First-principles data

* theta-aluminum oxide, (110) slab, slab thickness = 8.6 Å: PBE ionization energy 6.45 eV
* alpha-tin(II) sulfide in #62, (010) slab, slab thickness = 8.0 Å: HSE06@PBE ionization energy 5.45 eV; vs expt.: SnS (Pnma): ionisation energy 4.71 eV (single crystal, 300 K, XPS)
* In2SeS in R3m, sheet, 4 layers: HSE06@PBE (remark: doubtful) ionization energy 5.68 eV
* ferroelectric lithium tantalate in #161, (112̄0) slab, slab thickness = 7.7 Å: PBE ionization energy 6.99 eV
* Bi₂Sb₂SeTe₅, neutral tellurium vacancy defect (site 3 of 5) in a sheet, 20-atom simulation cell: HSE06 (remark: doubtful) ionization energy 4.71 eV
* CdHgSTe in #156, (112̄0) slab, slab thickness = 8.9 Å: PBEsol ionization energy 5.32 eV
* ilmenite-type cadmium metastannate, (112̄0) slab, slab thickness = 8.2 Å: revPBE ionization energy 6.48 eV
* ferroelectric orthorhombic hafnia, (100) slab, slab thickness = 10.4 Å: LDA ionization energy 7.41 eV
* gallium(II) sulfide, two-dimensional crystal: PBE+D3 ionization energy 6.16 eV
* MgCdSe₂ in #160, (112̄0) slab, slab thickness = 4.3 Å: PBEsol ionization energy 6.13 eV
* 2H-WSSe in P63mc, sheet, 3 layers: LDA (remark: doubtful) ionization energy 4.00 eV
* Pb₂SSe in #166, (112̄0) slab, slab thickness = 4.2 Å: LDA ionization energy 5.03 eV
* HfSnN₂Cl₂, two-dimensional crystal: BLYP ionization energy 7.01 eV
* Pb₄SSe₂Te in #12, (100) slab, slab thickness = 21.3 Å: PBEsol ionization energy 5.11 eV
* Ga₂AlSb₃ in #44, (010) slab, slab thickness = 13.0 Å: PBEsol ionization energy 4.63 eV
* baddeleyite (zirconium dioxide), (010) slab, slab thickness = 5.2 Å: LDA ionization energy 4.13 eV
* GaAlSe₃ in #8, (010) slab, slab thickness = 7.6 Å: HSE06@PBE ionization energy 5.91 eV
* indium disilicate in #12, (110) slab, slab thickness = 15.6 Å: HSE06@PBE ionization energy 8.67 eV
* β-gallium(III) oxide in #12, (100) slab, slab thickness = 18.2 Å: PBE ionization energy 7.02 eV
* rock-salt lead(II) selenide, (110) slab, slab thickness = 17.5 Å: r2SCAN ionization energy 4.76 eV
* MgZnSe₂ in #186, (101̄0) slab, slab thickness = 10.8 Å: LDA ionization energy 6.09 eV
* Sc2Ge2S5 in P-3m1, sheet, 2 layers: optB88-vdW ionization energy 6.17 eV
* strontium chloride in #58, (100) slab, slab thickness = 13.2 Å: PBEsol ionization energy 7.52 eV
* ZrSeS2 in Pm, sheet, 2 layers: r2SCAN+rVV10 (remark: doubtful) ionization energy 6.00 eV
* sodium bismuth sulfide in #43, (100) slab, slab thickness = 8.1 Å: revTPSS ionization energy 4.89 eV
* α-tin monoselenide in #62, two-dimensional crystal, 1 monolayer: HSE06 ionization energy 4.65 eV; vs expt.: SnSe (orthorhombic (GeS-type, Pnma)): ionisation energy 4.92 eV ((100) face, XPS secondary cut-off)
* chalcopyrite magnesium silicon nitride in #122, (110) slab, slab thickness = 4.9 Å: PBE ionization energy 5.00 eV
* NiAs₂O₆ in #162, (112̄0) slab, slab thickness = 4.9 Å: PBE ionization energy 7.12 eV
* bismuth antimonide in #160, (112̄0) slab, slab thickness = 4.5 Å: PBE ionization energy 4.34 eV
* SnGeSeTe in #160, (112̄0) slab, slab thickness = 14.9 Å: vdW-DF-C09 (remark: doubtful: the k-points may have missed a band edge, or a crossing of bands) ionization energy 4.76 eV
* Ga2AlAs3 in Imm2, (010) surface, 18.1 Å film: LDA ionization energy 5.17 eV
* GaAlAsBi in #160, (112̄0) slab, slab thickness = 8.4 Å: LDA ionization energy 4.76 eV